Calculated properties

Calculations on cubic NbO3Sr with MACE-MPA-0 (machine-learned potential) yield a volume of 13.6 Å³/atom. As measured, NbO3Sr (Pnma) has a volume of 13.07 Å³/atom (diffraction).